First-principles data

L12 TiPd3, under uniaxial strain of -3.6% in the [111] direction | rMS-RPBEl | cell volume per atom: 14.5 Å^3/atom; vs experiment: unstrained TiPd3 (Pm-3m): volume = 13.94 Å³/atom (diffraction)
C8H7NO2 [No. 4], under an applied pressure of 0.5 GPa | rVV10 (remark: without LO-TO splitting) | highest-frequency Γ mode without LO–TO splitting: 3294 1/cm
Co2Cu2In2BiSb [No. 1], ordering with P1 symmetry, 50% of pairs unlike | r²SCAN | DOS within ~0.4 eV of EF: 0.543 states/eV per atom | ΔE vs. Pm order: -4.292 meV/atom
Fe3Pt2 [No. 164], same cell size and shape as Fe3Ni2 | r²SCAN | net spin moment: 1.96 Bohr magnetons per atom
SrPtSn2Ge [No. 107] | PET-OMat-S (machine-learned potential) | softest optical mode frequency at q = 0 (negative if unstable): 60.30 1/cm
Co2NiPd [No. 11] | GGA-PBEsol | DOS within ~0.2 eV of EF: 1.118 states/eV per atom | spin polarization P close to the Fermi level: -73.58 % | largest local magnetic moment (spin contribution): 1.797 μ_B
PtZn8 [No. 139] | PET-OMAD-S (machine-learned potential) | elastic stiffness coefficient c44: 28.39 GPa | ν_VRH: 0.413 | longitudinal sound speed in the polycrystalline material: 3.723 km s⁻¹ | polycrystalline shear wave velocity: 1.436 km s⁻¹ | Debye temperature ΘD from the average sound velocity: 201.8 K
InFeGaF6 [No. 5], 90° spin spiral | HSE | computed band gap: 3.55 eV
SrZn4Sb4 [No. 87] | GGA-PBEsol | formation energy from the elements: -0.12 eV atom⁻¹
C6H4F4Br2As2 [No. 2] | DFT-LDA | cell volume per atom: 14.3 Å^3/atom
vacancy-ordered double perovskite Rb2TeCl6 [No. 225] | r²SCAN | cell volume per atom: 30.2 Å^3/atom; vs experiment: volume = 29.77 Å³/atom (diffraction)
WNi5PtCu5 [No. 8] | r²SCAN | cell volume per atom: 11.7 Å^3/atom